First-principles data

Q: What does HSE06 hybrid DFT give for tetragonal FeO (I-4m2)?
A: The calculated direct gap Eg^dir is 1.32 eV.

Q: What does HSEsol give for tetragonal AgAlGeTe4 (I-4)?
A: The net magnetic moment μ is 0.00 μ_B/atom.

Q: What does DD-r2SCANH with spin-orbit coupling give for monoclinic K3ZnPH2 (Cm)?
A: The Eg^dir − Eg (DD-r2SCANH) is 0.18 eV.

Task: estimate the r2SCAN meta-GGA result for cubic Sc6OsSi (Pm-3).
Answer: mass density 5.03 g/cm3, decomposition energy (negative if stable) 259 meV per atom, atomization energy per atom 4.81 eV atom⁻¹ and DOS at EF 0.78 per eV per atom

Q: What does HSE06 hybrid DFT give for tetragonal Ag2BaSiSe4 (I-42m)?
A: The calculated bandgap energy is 1.23 eV.
Measurements on it find a band gap of 1.83 eV (tetragonal).

Task: estimate the HSE06 hybrid DFT result for cubic CsAg3TiS4 (P-43m).
Answer: calculated bandgap energy 2.41 eV

Task: estimate the DFT (PBE) result for tetragonal CsFeRuAs2 (P4/nmm).
Answer: largest site-resolved magnetic moment 2.10 μB, magnetic polarization J 0.00 T, magnitude of the spin polarisation P at the Fermi energy 0.0 % and magnetic energy difference ΔE = E_other − EFM (lowest-energy other order) -109 meV per magnetic atom

Q: What does r2SCAN meta-GGA give for hexagonal ScSiB (P63/mmc) (no spin)?
A: The incompressibility is 145 GPa.

Q: What does r2SCAN meta-GGA give for rhombohedral NiFeO3 (R3)?
A: The calculated direct gap Eg^dir is 0.75 eV.

Task: estimate the r2SCAN meta-GGA result for orthorhombic NaMgN (Pbcm).
Answer: net magnetic moment μ 0.00 μ_B/atom

Q: What does r2SCAN+U give for Li2AlCrO4 (Pc)?
A: The largest site-resolved magnetic moment is 2.37 μB, the magnetic polarization J is 0.00 T and the magnetic energy difference ΔE = E_other − EFM (lowest-energy other order) is -95.1 meV per magnetic atom.

Task: estimate the r2SCAN+rVV10 result for orthorhombic Li2(OH)Cl (Cmcm).
Answer: net magnetic moment μ 0.00 μ_B/atom

Q: What does r2SCAN meta-GGA give for monoclinic Li5BiO4 (C2)?
A: The net magnetic moment μ is 0.00 μ_B/atom.

Task: estimate the r2SCANh result for tetragonal Li2PbGeS4 (I-42m).
Answer: calculated bandgap energy 3.17 eV
Measurements on Li2PbGeS4 (I-42m) find an optical gap of 2.41 eV (reported as an indirect gap, at an unstated temperature).

Q: What does r2SCAN meta-GGA give for hexagonal LaRh3B2 (P6/mmm)?
A: The modulus of rigidity is 97.7 GPa and the E is 254 GPa.

Task: estimate the the learned potential PET-MAD, at its own relaxed structure and not DFT's result for Sn2AsS (P4/nmm).
Answer: V0 (MLIP-relaxed structure) 24.39 Å3/atom, MLIP formation energy (MLIP-relaxed structures) -0.217 eV atom⁻¹ and MLIP energy above competing phases (MLIP-relaxed structures) 51 meV per atom